DFT results

Q: What does PBEsol give for Fe2Ni5 (space group #12) (biaxially strained by +4.5% in the (001) plane)?
A: The unit-cell edge length a is 8.548 Å, the b-axis lattice constant is 2.572 Å, the length of lattice vector c is 7.027 Å, the crystallographic density D_x is 8.721 g/cm³, the average distance from each atom to its closest neighbor is 2.428 Å and the d_min(Ni–first shell) is 2.408 Å.

In experiments on CuAlCl4 (P-42c), a = 5.441, c = 10.113 Å (single crystal, single-crystal X-ray diffraction).
Task: estimate the PBEsol result for α-cuprous aluminum tetrachloride.
Answer: unit-cell edge length a 5.401 Å, length of lattice vector c 9.876 Å, crystallographic density D_x 2.679 g/cm³, average distance from each atom to its closest neighbor 2.181 Å, d_min(Cl–first shell) 2.158 Å and longest Cl–neighbour distance in the first coordination sphere 2.297 Å

Q: What does PBEsol give for ordered Mg0.25Zn0.75O (space group #156) (+1% strain applied along the [0001] axis)?
A: The unit-cell edge length a is 3.241 Å, the length of lattice vector c is 10.47 Å, the crystallographic density D_x is 4.960 g/cm³, the average distance from each atom to its closest neighbor is 1.975 Å, the d_min(Mg–first shell) is 1.963 Å and the longest Mg–neighbour distance in the first coordination sphere is 1.988 Å.

Q: What does PBE+U give for Li6Mn2GeF18 (space group P321)?
A: The unit-cell edge length a is 8.535 Å and the length of lattice vector c is 4.683 Å.

Q: What does PBEsol give for Fe2Pt3Ni3 (space group #99) (biaxially strained by +2% in the (001) plane)?
A: The unit-cell edge length a is 3.823 Å, the length of lattice vector c is 6.971 Å, the crystallographic density D_x is 14.23 g/cm³, the average distance from each atom to its closest neighbor is 2.514 Å, the d_min(Pt–first shell) is 2.541 Å and the longest Pt–neighbour distance in the first coordination sphere is 2.748 Å.

Measurements on unstrained La2O3 (La2O3 type (D5_2), P-3m1) find a = 3.93, c = 6.11 Å. Measurements on unstrained La2O3 (P-3m1) find a density of 6.51 g/cm³ (theoretical full density).
Task: estimate the PBE result for hexagonal lanthanum oxide (space group #164) (-2% strain applied along the [0001] axis).
Answer: unit-cell edge length a 3.958 Å, length of lattice vector c 6.059 Å, crystallographic density D_x 6.583 g/cm³, average distance from each atom to its closest neighbor 2.445 Å, d_min(O–first shell) 2.375 Å and longest O–neighbour distance in the first coordination sphere 2.728 Å

Task: estimate the PBEsol result for HfWN2 (space group #187) (+2.4% strain applied along the [0001] axis).
Answer: unit-cell edge length a 2.906 Å, length of lattice vector c 5.992 Å, crystallographic density D_x 14.79 g/cm³, average distance from each atom to its closest neighbor 2.200 Å, d_min(W–first shell) 2.147 Å and longest W–neighbour distance in the first coordination sphere 2.147 Å

Q: What does PBE+U give for Rb5Mn2FeO6 (space group I-42d)?
A: The unit-cell edge length a is 8.898 Å and the length of lattice vector c is 15.01 Å.

In experiments on Na3As (Na3As type, P63/mmc), the density is 2.37 g/cm³ (X-ray density).
Task: estimate the PBEsol result for Na3As (space group Fm-3m).
Answer: unit-cell edge length a 7.073 Å, crystallographic density D_x 2.701 g/cm³, average distance from each atom to its closest neighbor 3.063 Å, d_min(As–first shell) 3.063 Å and longest As–neighbour distance in the first coordination sphere 3.063 Å

Q: What does PBEsol give for Pb3ZrO5 (space group #140)?
A: The unit-cell edge length a is 6.929 Å, the length of lattice vector c is 12.01 Å, the crystallographic density D_x is 9.136 g/cm³, the average distance from each atom to its closest neighbor is 2.194 Å, the d_min(Zr–first shell) is 1.951 Å and the longest Zr–neighbour distance in the first coordination sphere is 1.951 Å.

Q: What does PBE give for indium germanate (space group #227) (+1.2% strain applied along the [111] axis)?
A: The unit-cell edge length a is 9.877 Å, the crystallographic density D_x is 6.714 g/cm³, the average distance from each atom to its closest neighbor is 1.971 Å, the d_min(Ge–first shell) is 1.902 Å and the longest Ge–neighbour distance in the first coordination sphere is 1.934 Å.

Experiment gives HfTe2 (P-3m1) a = 3.951, c = 6.659 Å (CdI2 type).
Task: estimate the PBE+D3(BJ) result for hafnium ditelluride (space group #164).
Answer: unit-cell edge length a 3.879 Å, length of lattice vector c 6.537 Å, crystallographic density D_x 8.453 g/cm³ and average distance from each atom to its closest neighbor 2.869 Å

Task: estimate the PBE result for Mg2MnNi (space group #185).
Answer: unit-cell edge length a 7.650 Å and length of lattice vector c 7.710 Å

Task: estimate the r²SCAN result for InAlO3 (space group P63/mmc) (-1.5% biaxial strain in the (0001) plane).
Answer: unit-cell edge length a 3.204 Å, length of lattice vector c 12.04 Å, crystallographic density D_x 5.889 g/cm³, average distance from each atom to its closest neighbor 1.928 Å, d_min(O–first shell) 1.850 Å and longest O–neighbour distance in the first coordination sphere 1.890 Å

As measured, SbNbO4 (Pna21) has a = 5.557, b = 4.932, c = 11.795 Å (diffraction, on the paper's own axes). As measured, unstrained SbNbO4 (stibiocolumbite, Pna21) has a density of 5.68 g/cm³.
Task: estimate the r²SCAN result for SbNbO4 (space group #33) (biaxially strained by -1% in the (001) plane).
Answer: unit-cell edge length a 5.511 Å, b-axis lattice constant 4.884 Å, length of lattice vector c 11.97 Å, crystallographic density D_x 5.744 g/cm³, average distance from each atom to its closest neighbor 1.920 Å and d_min(Sb–first shell) 2.009 Å

Measurements on MoN (hexagonal) find a density of 9.2 g/cm³ (298 K).
Q: What does PBEsol give for delta2-molybdenum mononitride?
A: The unit-cell edge length a is 2.831 Å, the length of lattice vector c is 5.646 Å, the crystallographic density D_x is 9.319 g/cm³, the average distance from each atom to its closest neighbor is 2.160 Å, the d_min(N–first shell) is 2.160 Å and the longest N–neighbour distance in the first coordination sphere is 2.160 Å.

Q: What does PBE+D3(BJ) give for In3Se2S (space group #8) (biaxially strained by +1.5% in the (001) plane)?
A: The unit-cell edge length a is 20.99 Å, the b-axis lattice constant is 4.047 Å, the length of lattice vector c is 8.464 Å, the crystallographic density D_x is 5.136 g/cm³, the average distance from each atom to its closest neighbor is 2.613 Å and the d_min(In–first shell) is 2.555 Å.

Measurements on AuAl2 (Fm-3m) find a = 6 Å (face-centred cubic) and a density of 7.71 g/cm³ (fcc, X-ray density from lattice constant).
Q: What does PBEsol give for purple plague (AuAl2) (space group Fm-3m)?
A: The unit-cell edge length a is 6.003 Å, the crystallographic density D_x is 7.704 g/cm³ and the average distance from each atom to its closest neighbor is 2.599 Å.

Measurements on HfZn2 (Fd-3m) find a = 7.32 Å (experimental value quoted from Drašner and Blažina).
Task: estimate the PBEsol result for C15 HfZn2.
Answer: unit-cell edge length a 7.232 Å, crystallographic density D_x 10.86 g/cm³ and average distance from each atom to its closest neighbor 2.704 Å

Q: What does r²SCAN give for CsCu3S2 (space group #164)?
A: The unit-cell edge length a is 5.317 Å, the length of lattice vector c is 6.693 Å, the crystallographic density D_x is 3.929 g/cm³ and the average distance from each atom to its closest neighbor is 2.396 Å.

Task: estimate the PBEsol result for Pd5PtGe3 (space group #38) (biaxially strained by -3% in the (001) plane).
Answer: unit-cell edge length a 3.381 Å, b-axis lattice constant 11.17 Å, length of lattice vector c 6.970 Å, crystallographic density D_x 11.93 g/cm³, average distance from each atom to its closest neighbor 2.485 Å and d_min(Ge–first shell) 2.434 Å

Experiment gives SrAg5 (P6/mmm) a = 5.68, c = 4.62 Å (D2d) and a density of 8.16 g/cm³ (hexagonal).
Q: What does PBEsol give for SrAg5 (space group #191)?
A: The unit-cell edge length a is 5.618 Å, the length of lattice vector c is 4.574 Å, the crystallographic density D_x is 8.327 g/cm³ and the average distance from each atom to its closest neighbor is 2.877 Å.

Q: What does PBE give for GaPb3 (space group #225)?
A: The unit-cell edge length a is 7.772 Å, the crystallographic density D_x is 9.781 g/cm³ and the average distance from each atom to its closest neighbor is 3.365 Å.

Task: estimate the PBE result for scandium niobate (space group #115) (at a pressure of 20 GPa).
Answer: unit-cell edge length a 3.430 Å, length of lattice vector c 4.998 Å, crystallographic density D_x 5.701 g/cm³, average distance from each atom to its closest neighbor 1.993 Å, d_min(Sc–first shell) 2.022 Å and longest Sc–neighbour distance in the first coordination sphere 2.022 Å

Q: What does PBEsol give for ordered W0.5Mo0.5N (space group #25)?
A: The unit-cell edge length a is 2.846 Å, the b-axis lattice constant is 2.852 Å, the length of lattice vector c is 4.939 Å, the crystallographic density D_x is 12.75 g/cm³ and the average distance from each atom to its closest neighbor is 2.162 Å.

Task: estimate the r²SCAN result for Ti2SnO6 (space group #5) (biaxially strained by +2% in the (001) plane).
Answer: unit-cell edge length a 9.954 Å, b-axis lattice constant 5.500 Å, length of lattice vector c 6.059 Å, crystallographic density D_x 3.108 g/cm³, average distance from each atom to its closest neighbor 1.825 Å and d_min(O–first shell) 1.808 Å

Task: estimate the PBEsol result for MnFe2Co (space group #65) (biaxially strained by +1.5% in the (100) plane).
Answer: unit-cell edge length a 2.719 Å, b-axis lattice constant 4.009 Å, length of lattice vector c 8.051 Å, crystallographic density D_x 8.538 g/cm³, average distance from each atom to its closest neighbor 2.422 Å and d_min(Fe–first shell) 2.422 Å

Task: estimate the PBEsol result for Si6C5Ge (space group #8) (biaxially strained by -1.5% in the (010) plane).
Answer: unit-cell edge length a 16.71 Å, b-axis lattice constant 3.168 Å, length of lattice vector c 5.210 Å, crystallographic density D_x 3.627 g/cm³, average distance from each atom to its closest neighbor 1.913 Å and d_min(Si–first shell) 1.837 Å

Q: What does PBEsol give for Ni3Sn2Bi2 (space group #8) (biaxially strained by -1% in the (010) plane)?
A: The unit-cell edge length a is 12.31 Å, the b-axis lattice constant is 4.149 Å, the length of lattice vector c is 5.322 Å, the crystallographic density D_x is 10.52 g/cm³, the average distance from each atom to its closest neighbor is 2.616 Å and the d_min(Bi–first shell) is 2.621 Å.

Task: estimate the PBEsol result for Si6Ge5Sn (space group P3m1).
Answer: unit-cell edge length a 3.972 Å, length of lattice vector c 19.50 Å, crystallographic density D_x 4.054 g/cm³ and average distance from each atom to its closest neighbor 2.401 Å

In experiments on unstrained NaOH (Cmcm), the density is 2.03 g/cm³.
Q: What does PBE give for monoclinic sodium hydroxide (-3% strain applied along the [100] axis)?
A: The unit-cell edge length a is 3.333 Å, the b-axis lattice constant is 3.445 Å, the crystallographic density D_x is 1.998 g/cm³, the average distance from each atom to its closest neighbor is 1.429 Å, the d_min(Na–first shell) is 2.342 Å and the longest Na–neighbour distance in the first coordination sphere is 2.422 Å.

Measurements on unstrained GeTe (R3m) find a density of 6.14 g/cm³.
Q: What does r²SCAN+rVV10 give for gamma-germanium telluride (space group #62) (biaxially strained by +1% in the (001) plane)?
A: The unit-cell edge length a is 12.13 Å, the b-axis lattice constant is 4.227 Å, the length of lattice vector c is 4.265 Å, the crystallographic density D_x is 6.083 g/cm³, the average distance from each atom to its closest neighbor is 2.829 Å and the d_min(Te–first shell) is 2.829 Å.